DFT results

Formula	Symmetry	System	Method	Remark	Result	lab value
Ag2AlGaAs2I2	C2	(100) surface, 15.3 Å film	HSE06@PBE	-	electron affinity 4.10 eV	-
SnBiSbTe4	R3m	-	rev-vdW-DF2	-	calculated smallest direct gap 0.231 eV	-
LiNO₃	No. 167	-	DFT (PBE)	-	density 2.280 g/cm³; mean distance to the nearest neighbour 1.450 Å; lattice constant a 4.754 Å; lattice constant c 15.39 Å; mean distance from Li to its 6 nearest neighbours 2.182 Å	density = 2.38 g/cm³ (given as specific gravity), a = 4.692, c = 15.22 Å
CuCl	-	(110)-cut slab, about 9 Å thick, with F for the outermost Cl	MS2	-	electron affinity 4.01 eV	-
(112̄0)-oriented GeS surface	No. 160	9.4 Å film	DFT (PBE)	-	electron affinity 4.01 eV	GeS (Pnma): electron affinity = 4.11 eV (photoemission ionisation energy minus band gap)
CdZnGa4O8	F-43m	Pb substituting for Ga, 1 in 8	DFT (PBEsol)	-	lattice constant a 8.635 Å; mean distance from the doped site to its 6 nearest neighbours 2.270 Å; change in volume per atom 4.677 %	-
Ca2PbO4	Pbam	-	SevenNet-0 (machine-learned potential)	-	energy of formation -2.19 eV per atom	-
zinc-blende BP	No. 216	-	DFT-LDA	-	volume 11.3 Å³ per atom	volume = 11.77 Å³/atom (diffraction)
CdAl₄O₇	No. 15	mercury dopant on an aluminum site (site 2 of 2), 12.5% Hg	DFT-LDA	-	calculated widest gap near the Fermi level 2.096 eV; calculated gap between filled and empty levels 0.179 eV	-
AuCu3-type ScIn₃	-	-	DFT (r2SCAN)	doubtful	density of states within about 0.2 eV of the Fermi level 0.475 states/eV per atom; mean Fermi velocity 6.014 10⁵ m/s	-
BiVP₂Br₂	No. 6	neutral missing bromine atom (2-fold site), 24-atom cell	HSEsol	-	net spin moment of the cell 2.99 μB; largest spin moment on one atom 1.391 μB	-
(101̄0)-oriented w-AlN surface	-	10.8 Å film	DFT (PBEsol)	-	electron affinity 3.08 eV	AlN (wurtzite, P63mc): electron affinity = 1.9 eV (298 K)
beta-Si₃N₄	-	bismuth dopant on a silicon site, 1 in 12	HSE03	doubtful	net spin moment of the cell 0.000 μB; largest spin moment on one atom 0.000 μB	-
LiI	Fm-3m	(110) surface, 10.5 Å film	LAK	-	calculated smallest direct gap 4.094 eV	bulk LiI (NaCl structure, Fm-3m): band gap = 6.1 eV
Ti₂S₃Se	No. 156	-	optB88-vdW	-	density of states within about 0.4 eV of the Fermi level 0.239 states/eV per atom	-
ScInGa₂Al₂N₆	No. 8	-	rSCAN	doubtful: it includes the strain energy of another functional's geometry	energy of mixing from ScGa3Al2N6 and ScIn3Al2N6 in the Cm structure 16.49 meV/atom	-
SnGeSSe₃	No. 8	isolated sheet, 2 layers	PBE+D3(BJ)	doubtful	mean electron mass 0.31 electron masses	-
(100)-oriented ZrTiSi₂ surface	No. 31	9.3 Å film	DFT (PBE)	-	mean distance to the nearest neighbour 2.513 Å; distance between the film's outermost nuclei 7.603 Å; shortest distance between two atoms 2.393 Å	-
CoCu₄	-	(100)-cut slab, about 7 Å thick ({211} on the underlying cubic axes)	DFT (PBEsol)	-	work function 4.80 eV	-
In5P4As	R3m	-	PET-OMat-S (machine-learned potential)	-	energy of formation -0.23 eV per atom	-
La₉Pd₂Pt₄	No. 1	-	SevenNet-l3i5 (machine-learned potential)	-	volume 28.2 Å³ per atom	-
Mn₂ZrSnO₆	No. 146	-	DFT (PBE)	not the ground state	volume 12.3 Å³ per atom	-
(112̄0)-oriented Ga₂AlAs₃ surface	No. 156	10.2 Å film	DFT (PBE)	-	surface energy 0.61 J/m²	-
(110)-oriented NbP surface	No. 109	8.2 Å film	DFT (r2SCAN)	-	ionization potential 3.95 eV	-
SnSe2	Fd-3m	-	DFT (PBE)	-	calculated band gap 0.25 eV	SnSe2 (1T layered hexagonal (trigonal), P-3m1): band gap = 1.0 eV (optical absorption)
(001)-oriented FeSi-type ZrSb surface	-	8.4 Å film	DFT (PBEsol)	-	surface energy 1.29 J/m²	-
(112̄0)-oriented NiTeSe surface	No. 156	3.7 Å film	DFT (PBEsol)	-	surface energy 0.55 J/m²	-
CsKNiF6	F-43m	neutral K vacancy, 36-atom cell, from the pure elements	DFT (PBEsol)	-	defect formation energy 6.45 eV	-
Hf₂Si₂PI	No. 99	-	DFT (r2SCAN)	-	density of states within about 0.4 eV of the Fermi level 0.227 states/eV per atom	-
GaAlN2	P4/mmm	neutral Ga vacancy, under +0.8% of biaxial strain in the (001) plane, 32-atom cell, from the pure elements	r2SCAN+D3(BJ)	doubtful: it includes the strain energy of another functional's geometry	defect formation energy 5.18 eV	-
MnCoF₄	-	(100)-cut slab, about 10 Å thick ({110} on the underlying tetragonal axes)	DFT (PBEsol)	not the ground state	largest spin moment on one atom 4.151 μB	-
Au₂Ag	No. 164	neutral missing silver atom, 27-atom cell	DFT (PBEsol)	-	mean outward shift of the defect site's first shell of neighbours -0.038 Å; largest shift of a host atom 0.040 Å	-